[PBEsol] c-HfO2: volume = 10.5 Å^3/atom [expt.: volume 11.15 Å³/atom (diffraction)]
[PET-OMat-S (machine-learned potential)] monoclinic CsH2PO4 (No. 4), under biaxial strain of -1.6% in the (001) plane: volume = 15.3 Å^3/atom [expt.: unstrained CsH2PO4 (P21): volume 14.64 Å³/atom (diffraction)]
[LDA] orthorhombic In2Ga2P3As (No. 25), +2% [100] uniaxial strain: volume = 23.0 Å^3/atom
[PBEsol] orthorhombic SnSi5 (No. 44), at 0.5 GPa: volume = 22.0 Å^3/atom